{"compound": "Os₂LaSi₂B", "space_group": "P4/mmm", "method": "r²SCAN", "net magnetization [μB per atom]": 0.00}
{"compound": "orthorhombic bismuth niobate", "method": "HSE06", "calculated lowest direct bandgap [eV]": 4.42, "experiment": "BiNbO4 (P-1): optical gap = 3.36 eV (at an unstated temperature, by diffuse reflectance, on a polycrystal)"}
{"compound": "TaPbO₄", "space_group": "P2/c", "method": "r²SCAN+rVV10", "mean atomic volume [Å³/atom]": 13.3}
{"compound": "Mg4AlSbTe4", "space_group": "P3m1", "method": "r²SCAN", "formation energy [eV per atom]": -0.87}
{"compound": "xenotime yttrium phosphate", "method": "r²SCAN", "compression modulus [GPa]": 149, "experiment": "bulk modulus = 149 GPa (zircon, 300 K, synchrotron powder XRD)"}
{"compound": "K2PtCl6-type rubidium hafnium chloride", "method": "r²SCAN", "formation energy [eV per atom]": -2.30}
{"compound": "Fe₄Li₂O₇", "space_group": "P1̄", "method": "r²SCAN+U", "calculated lowest direct bandgap [eV]": 2.39}
{"compound": "CuBaAs", "space_group": "P6₃/mmc", "method": "PBE", "net magnetization [μB per atom]": 0.00}
{"compound": "Cr₂USi₂C", "space_group": "P4/mmm", "method": "r²SCAN", "mean atomic volume [Å³/atom]": 13.6}
{"compound": "MnSrO₂", "space_group": "P2/m", "system": "double counting: following, kelvin: 600", "method": "PBEsol+DMFT at 600 K, paramagnetic", "PM-phase electronic gap within DMFT [eV]": 3.2, "largest long-lived local moment along one axis in paramagnetic DMFT [μB]": 4.9, "maximum DMFT instantaneous local moment √⟨m_z²⟩ [μB]": 4.87}
{"compound": "hafnium dodecaboride", "space_group": "Fm3̄m", "method": "r²SCAN", "net magnetization [μB per atom]": 0.00}
{"compound": "Rh₂NaGeAs", "space_group": "Pnma", "method": "PBEsol", "formation energy [eV per atom]": -0.53}
{"compound": "KZnAs", "space_group": "P-6m2", "method": "r²SCAN", "net magnetization [μB per atom]": 0.00}
{"compound": "Sn₂PtSrSb", "space_group": "I4mm", "method": "r²SCAN", "mean atomic volume [Å³/atom]": 26.7}
{"compound": "ScNbMoO7", "space_group": "R3", "method": "r²SCAN", "net magnetization [μB per atom]": 0.00}
{"compound": "ThInNa₃O₅", "space_group": "Cm", "method": "r²SCAN", "calculated bandgap [eV]": 3.11}
{"compound": "HfTh₂Te₆", "space_group": "P3̄1m", "method": "r²SCAN+rVV10", "mean atomic volume [Å³/atom]": 37.0}
{"compound": "Ti4Nb3Ga", "space_group": "Im-3m", "method": "PBE", "mean atomic volume [Å³/atom]": 17.0}
{"compound": "zirconium(IV) sulfate", "space_group": "P3̄m1", "method": "r²SCAN+D4", "net magnetization [μB per atom]": 0.00}
{"compound": "CoMnGe", "space_group": "P4/nmm", "method": "PBE", "mean atomic volume [Å³/atom]": 13.5}
{"compound": "Mg₃SiS₄Br₂", "space_group": "P2₁", "system": "species: SiBr4", "method": "r²SCAN", "energy to give off solid SiBr4 [eV per formula unit of SiBr₄]": 1.58, "first-stage gravimetric SiBr₄ release capacity [%]": 44.7}
{"compound": "Cd₂Ba₃Sb₂Te₂", "space_group": "P3̄m1", "method": "HSE06", "calculated bandgap [eV]": 0.77}
{"compound": "Ti4Rh", "space_group": "I4/mmm", "method": "PBE", "mean atomic volume [Å³/atom]": 16.3}
{"compound": "MnCrO₄H₂", "space_group": "Cc", "method": "r²SCAN+U", "maximum local moment m_max [μB]": 3.33, "magnetization [T]": 0.18, "energetic preference for ferromagnetism over the lowest-lying alternative ordering [meV per magnetic atom]": -21}
{"compound": "CrMn₇O₁₂", "space_group": "C2/c", "method": "r²SCAN+U", "remark": "the magnetic order is undecided", "maximum local moment m_max [μB]": 3.43, "magnetization [T]": 1.72, "energetic preference for ferromagnetism over the lowest-lying alternative ordering [meV per magnetic atom]": 1}
{"compound": "SnPdLu", "space_group": "F4̄3m", "method": "r²SCAN", "mean atomic volume [Å³/atom]": 23.1}
{"compound": "CuAsCl", "space_group": "R-3m", "method": "HSE06", "calculated lowest direct bandgap [eV]": 0.81}
{"compound": "PtNiCr₆", "space_group": "Pm3̄", "system": "spin-unpolarized", "method": "r²SCAN", "shear modulus of elasticity [GPa]": 90, "elastic modulus (E) [GPa]": 241}
{"compound": "anti-K2NiF4-type K₄OBr₂", "method": "r²SCAN", "mean atomic volume [Å³/atom]": 31.2, "experiment": "volume = 31.25 Å³/atom (diffraction)"}
{"compound": "Os₂EuP₂", "space_group": "I4/mmm", "method": "r²SCAN", "formation energy [eV per atom]": -0.79}
{"compound": "La₃Br₇", "space_group": "Im3̄m", "method": "r²SCAN+U", "net magnetization [μB per atom]": 0.00}
{"compound": "Pd₃GdB", "space_group": "Pm3̄m", "method": "r²SCAN", "remark": "the magnetic order is undecided", "maximum local moment m_max [μB]": 7.04, "magnetization [T]": 0.00, "abs((N_↑ − N_↓)/(N_↑ + N_↓)) at EF [%]": 0.0, "energetic preference for ferromagnetism over the lowest-lying alternative ordering [meV per magnetic atom]": -2}